Compound, Space group, Method, Result, lab value
rhombohedral Hf2HgS, No. 166, r²SCAN, calculated Eg 0.00 eV, -
V2OF5, P1, r²SCAN+rVV10, formation enthalpy -3.18 eV atom⁻¹, -
rhombohedral Yb3LuMg3Al, No. 166, r²SCAN, formation enthalpy -0.15 eV atom⁻¹, -
tetragonal RbMo2F7, No. 139, r²SCAN+U, highest magnetic moment on any atom 1.55 μB; Js 0.00 T; E(lowest non-FM order) − E(FM) -14 meV per magnetic atom, -
tetragonal Cu2ZnSnSe4 (CZTSe), No. 121, HSE06, calculated smallest direct gap 0.64 eV, Cu2ZnSnSe4 (I-4): band gap = 1.0 eV
rhombohedral AlCrO3, No. 148, "PBEsol, quasi-harmonic to first order", "direction-averaged linear CTE at 300 K from PBEsol 5.6 10⁻⁶/K; average linear thermal expansion coefficient from 300 to 1000 K calculated with PBEsol 7.5 10⁻⁶/K; Grüneisen γ (PBEsol, 300 K) 1.23", -
FeCo5Pt2, P4/mmm, r²SCAN, formation enthalpy -0.12 eV atom⁻¹, -
Li2FeCrO4, P2/m, r²SCAN+U, V/N 8.9 Å3/atom, -
K3LaSb2, I-42d, r²SCAN+rVV10, calculated Eg 1.50 eV, -
GeReF8, Amm2, r²SCAN+rVV10, calculated Eg 1.54 eV, -
RbTlO2, I-42d, HSE06, calculated smallest direct gap 1.70 eV, -
monoclinic LiNbO3 (lithium niobate), No. 15, PBE, calculated smallest direct gap 3.76 eV, LiNbO3 (R3c): smallest direct gap = 4.12 eV (optical absorption)